DFT results

DFT-PBEsol run on ScInAlGaO₆ (R3) finished: volumetric mass density = 5.527 g/cm^3, ⟨dNN⟩ = 1.953 angstrom, unit-cell parameter a = 5.127 angstrom, c-axis length = 13.95 angstrom, average distance from Ga to its 6 nearest neighbors = 2.014 angstrom, average distance from Al to its 6 nearest neighbors = 1.934 angstrom
DFT-PBEsol run on Hf2Zr4Ni3Pt3Ge6 (P-4m2) finished: volumetric mass density = 9.947 g/cm^3, ⟨dNN⟩ = 2.575 angstrom, unit-cell parameter a = 4.209 angstrom, c-axis length = 18.08 angstrom, average distance from Zr to its 4 nearest neighbors = 2.592 angstrom, average distance from Hf to its 4 nearest neighbors = 2.583 angstrom
DFT-PBEsol run on BaSrZrSnO₆ (Pmmm) finished: volumetric mass density = 6.280 g/cm^3, ⟨dNN⟩ = 2.226 angstrom, unit-cell parameter a = 4.143 angstrom, cell length b = 5.813 angstrom, c-axis length = 5.828 angstrom, average distance from Ba to its 12 nearest neighbors = 2.929 angstrom
DFT-PBEsol run on FeCo₂Pd₅ (Pm) finished: volumetric mass density = 10.99 g/cm^3, ⟨dNN⟩ = 2.562 angstrom, unit-cell parameter a = 5.442 angstrom, cell length b = 2.682 angstrom, c-axis length = 7.303 angstrom, β (conventional cell) = 90.13 °
DFT-PBE run on Pb₂SnGeCl₈ (P2/m) finished: volumetric mass density = 4.440 g/cm^3, ⟨dNN⟩ = 2.935 angstrom, unit-cell parameter a = 8.459 angstrom, cell length b = 4.921 angstrom, c-axis length = 8.492 angstrom, β (conventional cell) = 109.8 °
DFT-PBE run on Zn₃CdO₄ (Pm3̄m) finished: volumetric mass density = 6.930 g/cm^3, ⟨dNN⟩ = 2.235 angstrom, unit-cell parameter a = 4.469 angstrom, average distance from Cd to its 6 nearest neighbors = 2.235 angstrom, average distance from Zn to its 6 nearest neighbors = 2.235 angstrom
DFT-PBEsol run on CaMg9Fe2 (P6/mmm) finished: volumetric mass density = 2.449 g/cm^3, ⟨dNN⟩ = 2.824 angstrom, unit-cell parameter a = 9.583 angstrom, c-axis length = 3.159 angstrom, average distance from Fe to its 9 nearest neighbors = 2.799 angstrom
DFT-PBE run on GaAl2SbAs2 (F222) finished: volumetric mass density = 4.245 g/cm^3, ⟨dNN⟩ = 2.534 angstrom, average distance from Sb to its 4 nearest neighbors = 2.648 angstrom
DFT-PBE run on Na4SeO5 (P-1) finished: volumetric mass density = 3.259 g/cm^3, ⟨dNN⟩ = 1.998 angstrom, unit-cell parameter a = 5.614 angstrom, cell length b = 5.708 angstrom, c-axis length = 8.824 angstrom, average distance from Se to its 6 nearest neighbors = 2.004 angstrom
DFT-PBEsol run on Al₅SbP₂As₂ (P1) finished: volumetric mass density = 3.384 g/cm^3, ⟨dNN⟩ = 2.419 angstrom, unit-cell parameter a = 6.955 angstrom, cell length b = 6.957 angstrom, c-axis length = 10.65 angstrom, average distance from P to its 4 nearest neighbors = 2.388 angstrom
DFT-PBEsol run on AgInI₂ (I4/mcm) finished: volumetric mass density = 6.323 g/cm^3, ⟨dNN⟩ = 2.999 angstrom, unit-cell parameter a = 8.202 angstrom, c-axis length = 7.440 angstrom, average distance from In to its 14 nearest neighbors = 3.722 angstrom
DFT-r2SCAN run on MgCd4HgSe4S2 (Cm) finished: volumetric mass density = 5.326 g/cm^3, ⟨dNN⟩ = 2.569 angstrom, unit-cell parameter a = 15.72 angstrom, cell length b = 4.274 angstrom, c-axis length = 10.15 angstrom, β (conventional cell) = 105.3 °
DFT-PBEsol run on Ge₇Sn₃ (Imm2) finished: volumetric mass density = 5.491 g/cm^3, ⟨dNN⟩ = 2.519 angstrom, unit-cell parameter a = 4.200 angstrom, cell length b = 20.95 angstrom, c-axis length = 5.943 angstrom, average distance from Sn to its 4 nearest neighbors = 2.679 angstrom
DFT-PBE run on Mn₉AgIr₂N₃ (P3̄m1) finished: volumetric mass density = 9.343 g/cm^3, ⟨dNN⟩ = 2.123 angstrom, unit-cell parameter a = 5.559 angstrom, c-axis length = 6.832 angstrom, average distance from Ir to its 12 nearest neighbors = 2.771 angstrom, average distance from Ag to its 12 nearest neighbors = 2.808 angstrom
DFT-PBE run on ZnSc₂O₄ spinel finished: volumetric mass density = 4.273 g/cm^3, ⟨dNN⟩ = 2.068 angstrom, unit-cell parameter a = 8.801 angstrom, average distance from Sc to its 6 nearest neighbors = 2.122 angstrom
DFT-PBEsol run on ZrTaW2Si8 (C222) finished: volumetric mass density = 8.369 g/cm^3, ⟨dNN⟩ = 2.529 angstrom, unit-cell parameter a = 8.403 angstrom, cell length b = 8.620 angstrom, c-axis length = 4.736 angstrom, average distance from Zr to its 14 nearest neighbors = 2.856 angstrom
PBE+D3(BJ) run on ZrTiS6 (Pm) finished: volumetric mass density = 3.612 g/cm^3, ⟨dNN⟩ = 2.295 angstrom, unit-cell parameter a = 4.998 angstrom, cell length b = 3.495 angstrom, c-axis length = 8.788 angstrom, β (conventional cell) = 96.97 °
DFT-PBEsol run on chalcopyrite CdSiAs₂ (I4̄2d) finished: volumetric mass density = 5.095 g/cm^3, ⟨dNN⟩ = 2.431 angstrom, unit-cell parameter a = 5.876 angstrom, c-axis length = 10.96 angstrom, average distance from Cd to its 4 nearest neighbors = 2.624 angstrom [lab value: density = 5.12 g/cm³ (chalcopyrite, from lattice constants), a = 5.884, c = 10.882 Å (chalcopyrite, 298 K)]
DFT-PBE run on Co5Pd3N2 (I4/mmm) finished: volumetric mass density = 9.250 g/cm^3, ⟨dNN⟩ = 2.075 angstrom, unit-cell parameter a = 5.382 angstrom, c-axis length = 7.958 angstrom, average distance from Co to its 2 nearest neighbors = 1.901 angstrom, average distance from Pd to its 2 nearest neighbors = 2.492 angstrom
DFT-PBE run on Mg10AlIn3 (Cm) finished: volumetric mass density = 3.180 g/cm^3, ⟨dNN⟩ = 2.943 angstrom, unit-cell parameter a = 15.73 angstrom, cell length b = 6.195 angstrom, c-axis length = 7.384 angstrom, β (conventional cell) = 116.9 °
DFT-PBEsol run on ScAl2BiO6 (R3) finished: volumetric mass density = 6.461 g/cm^3, ⟨dNN⟩ = 1.955 angstrom, unit-cell parameter a = 5.224 angstrom, c-axis length = 13.18 angstrom, average distance from Sc to its 6 nearest neighbors = 2.157 angstrom, average distance from Al to its 6 nearest neighbors = 1.923 angstrom
DFT-PBEsol run on In₂GaAlN₄ (Pm) finished: volumetric mass density = 6.094 g/cm^3, ⟨dNN⟩ = 1.973 angstrom, unit-cell parameter a = 5.414 angstrom, cell length b = 3.316 angstrom, c-axis length = 5.804 angstrom, β (conventional cell) = 90.06 °
DFT-PBEsol run on K₂PdAs₂ (Cmcm) finished: volumetric mass density = 4.035 g/cm^3, ⟨dNN⟩ = 2.811 angstrom, unit-cell parameter a = 6.429 angstrom, cell length b = 14.37 angstrom, c-axis length = 5.960 angstrom, average distance from Pd to its 4 nearest neighbors = 2.500 angstrom [lab value: a = 6.536, b = 14.121, c = 6.025 Å (on the paper's own axes)]
DFT-PBEsol run on YScTaNbO₈ (P2) finished: volumetric mass density = 6.190 g/cm^3, ⟨dNN⟩ = 1.959 angstrom, unit-cell parameter a = 4.975 angstrom, cell length b = 5.604 angstrom, c-axis length = 5.166 angstrom, β (conventional cell) = 93.75 °
DFT-PBEsol run on HfZrTi₂O₈ (P1) finished: volumetric mass density = 6.328 g/cm^3, ⟨dNN⟩ = 1.913 angstrom, unit-cell parameter a = 4.944 angstrom, cell length b = 4.952 angstrom, c-axis length = 5.323 angstrom, average distance from Zr to its 7 nearest neighbors = 2.139 angstrom
DFT-PBEsol run on Li₆CdBr₈ (Fm3̄m) finished: volumetric mass density = 4.056 g/cm^3, ⟨dNN⟩ = 2.729 angstrom, unit-cell parameter a = 10.91 angstrom, average distance from Li to its 6 nearest neighbors = 2.728 angstrom
DFT-PBEsol run on GaAlP2 (Pmc21) finished: volumetric mass density = 3.247 g/cm^3, ⟨dNN⟩ = 2.357 angstrom, unit-cell parameter a = 3.851 angstrom, cell length b = 6.657 angstrom, c-axis length = 6.331 angstrom, average distance from P to its 4 nearest neighbors = 2.362 angstrom
DFT-PBEsol run on Li₆Ta₂NbO₆ (P3̄1m) finished: volumetric mass density = 7.356 g/cm^3, ⟨dNN⟩ = 1.901 angstrom, unit-cell parameter a = 5.078 angstrom, c-axis length = 5.988 angstrom, average distance from Ta to its 6 nearest neighbors = 2.292 angstrom, average distance from Nb to its 6 nearest neighbors = 2.313 angstrom
DFT-PBEsol run on SiGeO₄ (C222₁) finished: volumetric mass density = 3.151 g/cm^3, ⟨dNN⟩ = 1.660 angstrom, unit-cell parameter a = 7.042 angstrom, cell length b = 7.047 angstrom, c-axis length = 6.996 angstrom, average distance from Si to its 4 nearest neighbors = 1.641 angstrom
DFT-PBE run on InGa₃P₂As₂ (Fmm2) finished: volumetric mass density = 4.721 g/cm^3, ⟨dNN⟩ = 2.444 angstrom, unit-cell parameter a = 8.099 angstrom, cell length b = 8.122 angstrom, c-axis length = 11.46 angstrom, average distance from In to its 4 nearest neighbors = 2.600 angstrom
DFT-PBE run on In₆C₃TeS₂ (Cm) finished: volumetric mass density = 5.540 g/cm^3, ⟨dNN⟩ = 2.324 angstrom, unit-cell parameter a = 6.727 angstrom, cell length b = 11.67 angstrom, c-axis length = 7.347 angstrom, β (conventional cell) = 107.7 °
DFT-r2SCAN run on Ca₄BiSbO (Cmcm) finished: volumetric mass density = 4.603 g/cm^3, ⟨dNN⟩ = 2.703 angstrom, unit-cell parameter a = 6.673 angstrom, cell length b = 16.43 angstrom, c-axis length = 6.674 angstrom, average distance from Sb to its 9 nearest neighbors = 3.306 angstrom